DFT results

VSe2, sheet
functional: PBE
electron work function: 5.00 eV

tetragonal lead titanium oxide, +1.6% uniaxial strain along [001], other dimensions held
functional: PBE
total energy per atom referenced to zero strain: 0.211 meV atom⁻¹
uniaxial stress (tension positive): 0.713 GPa

Y2Si2O5Se2 [I4/mmm], at 4 GPa
functional: PBEsol
lowest ω_opt(Γ) (< 0 if imaginary): 68.05 cm-1

ordered Mg0.5Zn0.5O [P-6m2], +0.8% uniaxial strain along [0001]
functional: revPBE+D3(BJ)
lowest ω_opt(Γ) (< 0 if imaginary): 194.8 cm-1

Hf4Ru2BN [P-3m1], on the lattice of Hf4Mo2BN
functional: PBE
⟨d_NN⟩: 2.480 Å
mean distance d_avg of the 12 nearest atoms from the Ru site: 3.015 Å

aluminium antimonide [Cmcm]
functional: r²SCAN+D3(BJ)
remark: doubtful: it includes the strain energy of another functional's geometry
energy relative to zinc blende: 255.9 meV atom⁻¹

In3NPAs [Cm], +0.8% uniaxial strain along [001]
functional: PET-OMAD-S (machine-learned potential)
cell volume per atom: 22.5 Å³/atom

boron nitride, free-standing 2D crystal
functional: PBE
VBM depth below vacuum: 5.82 eV

copper aluminum telluride [P3m1], -2% biaxial strain in the (0001) plane
functional: PBE0
calculated smallest direct gap: 0.859 eV
experimental value: unstrained CuAlTe2 (I-42d): band gap = 2.06 eV (approximate)

ordered W0.75Mo0.25Se1.25Te0.75 [P3m1], +1.5% shear strain between [11-20] and [0001]
functional: HSE06@PBE
calculated E_gap: 1.10 eV

NiAs-type cobalt monoarsenide
functional: PBEsol
bulk modulus B_0: 185 GPa
experimental value: CoAs (MnP-type orthorhombic, Pnma): bulk modulus = 123 GPa (high-pressure diffraction)

Mn2CoNi [Pmmm], +1.2% biaxial strain in the (010) plane
functional: PBE
cell volume per atom: 11.4 Å³/atom

TaPO5 [C2/c]
functional: PBEsol
cell volume per atom: 12.9 Å³/atom
experimental value: TaPO5 (P21/c): volume = 14.08 Å³/atom (diffraction)

AlB3N3As [Pmm2]
functional: PBE+D3(BJ)
cell volume per atom: 13.2 Å³/atom

NbTi3O8 [C2/m], -3% biaxial strain in the (001) plane
functional: PET-OMat-S (machine-learned potential)
cell volume per atom: 10.8 Å³/atom

sidorenkite (Na3MnCPO7), +0.8% uniaxial strain along [010]
functional: PBEsol
cell volume per atom: 12.0 Å³/atom
experimental value: unstrained Na3MnCPO7 (P21/m): volume = 12.01 Å³/atom (300 K, diffraction)

ordered MnSe0.5Te0.5 [P2/m]
functional: PBE
ΔE_f: -0.16 eV per atom

CdAl2SnO6 [P-6m2]
functional: LDA
cell volume per atom: 11.9 Å³/atom

ordered In0.6Ga0.2Al0.2Sb [Cm]
functional: PBE
cell volume per atom: 33.8 Å³/atom

Th2Sn [I4/mcm]
functional: optB88-vdW
remark: doubtful: it includes the strain energy of another functional's geometry
ΔE_f: -0.45 eV per atom

PbSi3C4 [P3m1]
functional: PBE
calculated smallest direct gap: 1.074 eV

rock-salt HgS [Fm-3m], at 2 GPa
functional: r2SCAN
DOS near E_F (about ±0.2 eV): 0.429 states/eV per atom
mean Fermi velocity ⟨v_F⟩: 5.304 10⁵ m/s

V2W3C2N3 [Pm], +3% biaxial strain in the (001) plane
functional: LDA
longest W bond length in the first coordination shell: 2.202 Å
strain perpendicular to the (001) plane: -1.324 %

AgCuAl [C2/m], +1.5% biaxial strain in the (001) plane
functional: PET-OMAD-S (machine-learned potential)
cell volume per atom: 14.4 Å³/atom